Simulation summary

tetragonal magnesium aluminum vanadium oxide Mg30AlVO32 in P4/mmm by HSE06 => theoretical band gap 0.73 eV
PbBiOsO6 in P-31c by r2SCAN => theoretical band gap 0.00 eV
triclinic ZnCrSF5 in P1 by HSE06 => theoretical band gap 2.61 eV
Ag3PuCl6 in R-3 by r2SCAN+rVV10 => theoretical band gap 1.04 eV
monoclinic mercury ruthenium chloride HgRuCl6 in C2/m by r2SCAN+rVV10 => theoretical band gap 0.83 eV
monoclinic thallium silver neptunium bromide Tl2AgNpBr8 in P2/m by r2SCAN+rVV10 => theoretical band gap 0.00 eV
trigonal potassium gadolinium niobium oxide K3GdNb2O8 in P-3m1 by HSE06 => theoretical band gap 5.85 eV
RbNp2F11 in Ibam by HSE06 => theoretical band gap 3.66 eV
orthorhombic copper nickel oxide Cu2NiO3 in Pmmn by HSE06 => theoretical band gap 3.23 eV
rhombohedral europium hafnium arsenide EuHfAs2 in R-3m by HSE06 => theoretical band gap 0.00 eV
triclinic MgMn5Ti(PO4)6 in P1 by r2SCAN+U => theoretical band gap 0.31 eV
monoclinic sodium barium fluoride NaBa4F10 in C2/m by HSE06 => theoretical band gap 3.49 eV
triclinic Zn(AsF6)2 in P-1 by HSE06 => theoretical band gap 7.03 eV
orthorhombic cesium erbium silver telluride CsEr2Ag3Te5 in Cmcm by HSE06 (remark: 4f levels left out) => theoretical band gap 1.67 eV
A-type Pr2O3 in P-3m1 by HSE06 (remark: 4f levels left out) => theoretical band gap 5.18 eV; vs experiment: band gap = 3.8 eV (hexagonal)
hexagonal intermetallic SrAuBi in P63/mmc by HSE06 => theoretical band gap 0.00 eV
tetragonal Sr3Fe2O5Cl2 in I4/mmm by r2SCAN+U => theoretical band gap 2.64 eV; vs experiment: band gap = 2.2 eV (ellipsometry)
monoclinic barium gold phosphide Ba3Au4P2 in C2/m by r2SCAN+rVV10 => theoretical band gap 0.00 eV
monoclinic rubidium silver manganese chloride RbAgMnCl6 in C2 by r2SCAN+U+rVV10 => theoretical band gap 0.66 eV
EuZnAsH in P3m1 by HSE06 => theoretical band gap 1.04 eV
Ni3(BO3)2 kotoite by HSE06 => theoretical band gap 4.90 eV
Fe2SbSe3 in Pm by HSE06 => theoretical band gap 0.00 eV
monoclinic calcium titanium oxide Ca3Ti5O12 in C2/c by HSE06 => theoretical band gap 2.36 eV
hexagonal cerium ruthenium silicide CeRu3Si2 in P6/mmm by r2SCAN => theoretical band gap 0.00 eV; vs experiment: band gap = 0 eV (a metal, no gap)